Computed values

Zn2SeTe (space group P-4m2), +1% uniaxial strain along [110] by rSCAN => calculated bandgap energy 1.32 eV [observed: unstrained ZnSe0.5Te0.5 (alloy, F-43m): band gap 2.12 eV]
Cd2Sn2S3Se (space group Cm), at 6 GPa by PBE0 => calculated direct gap E_g,dir 1.412 eV
MgZn3O4 (space group Pmm2) by rigid-ion Morse (force field) => lowest optical phonon frequency at Γ (imaginary shown as negative) 97.31 cm^-1
SnSi2CO8 (space group P-4m2) by LDA => electron band mass 0.77 m0
aluminum tantalate (AlTaO4) (space group C2/m), +4.5% strain along [010], no Poisson relaxation by PBE => calculated direct gap E_g,dir 4.179 eV
ZrSnTe4 (space group P-3m1) by r2SCAN+D3(BJ) => density 6.251 g cm⁻³, mean NN distance 2.923 Å, cell parameter a 4.050 Å, cell length c 13.47 Å, mean distance between the tellurium site and the 3 closest atoms 2.923 Å
Cd2SeTe (space group P-4m2) by revPBE => volume 33.7 A^3/atom
monoclinic sodium carbonate, (010) biaxial strain, ε_∥ = +3%, ε_⊥ = 0 by PBE (remark: without LO-TO splitting) => highest phonon wavenumber at q = 0 (without LO–TO splitting) 1388 cm^-1 [observed: Na2CO3 (C2/m): highest zone-centre phonon 1425 cm⁻¹ (film, 80 K, infrared absorption)]
Ag3Cu3SnSb (space group Pmm2) by PBEsol => electronic density of states near the Fermi level (within about 0.2 eV) 0.218 states/eV per atom
δ-AuSn by MACE-MPA-0 (machine-learned potential) => bulk modulus 73 GPa
manganese sesquioxide (Mn2O3) (space group R-3c), magnetic ordering: ferromagnetic by PBEsol => cell parameter a 4.743 Å, cell length c 13.50 Å, density 5.980 g cm⁻³, mean NN distance 1.896 Å [observed: Mn2O3 (Ia-3): density 4.81 g/cm³ (given as specific gravity)]
2H-MoTe2 (space group P63/mmc), at 1 GPa by LDA (remark: without LO-TO splitting) => highest phonon wavenumber at q = 0 (without LO–TO splitting) 294 cm^-1 [observed: MoTe2 (P63/mmc) at ambient pressure: highest zone-centre phonon 290 cm⁻¹ (micro-Raman)]
ZrTiSi4 (space group C2/m) by LAK => electronic density of states near the Fermi level (within about 0.4 eV) 0.232 states/eV per atom
TaNbGe (space group P3m1) by PBE => density 10.44 g cm⁻³, mean NN distance 2.651 Å, cell parameter a 3.343 Å, cell length c 5.693 Å, mean distance between the germanium site and the 6 closest atoms 2.653 Å
WMo3 (space group P2/m), +1.5% [100] uniaxial strain by PBEsol => cell parameter a 2.753 Å, b-axis lattice constant 4.415 Å, cell length c 5.172 Å, density 12.66 g cm⁻³, mean NN distance 2.704 Å, minimum distance from Mo to its nearest neighbors 2.703 Å
Co6GeSi (space group P4/mmm) by PET-OMat-S (machine-learned potential) => volume 11.0 A^3/atom
Hf2S3Se (space group P-3m1) by HSE06@PBE => calculated bandgap energy 1.29 eV
AcN (space group P63mc), +1.5% biaxial strain in the (0001) plane by r2SCAN => volume 25.0 A^3/atom
Li2AlGa2As (space group P3m1), ε_biax = +1.5% in the (10-10) plane by PET-OMat-S (machine-learned potential) => volume 18.7 A^3/atom
CsRbClI (space group P4mm), (001) biaxial strain, ε_∥ = -3.6%, ε_⊥ = 0 by r2SCAN => electron band mass 0.38 m0
Ga3NAs2 (space group P3m1) by PET-MAD-S 1.6 (machine-learned potential) => lowest optical phonon frequency at Γ (imaginary shown as negative) 58.44 cm^-1
GaAlNAs (space group P3m1), (0001) biaxial strain, ε_∥ = +2%, ε_⊥ = 0 by PBEsol (remark: without LO-TO splitting) => highest phonon wavenumber at q = 0 (without LO–TO splitting) 645 cm^-1
titanium dioxide-II (space group Pbcn) by HSE06 => calculated direct gap E_g,dir 4.163 eV [observed: TiO2 (anatase, I41/amd): smallest direct gap 3.98 eV (experiment quoted from earlier work)]
Ba6SiGeO10 (space group I-42m) by PBEsol => electron band mass 0.49 m0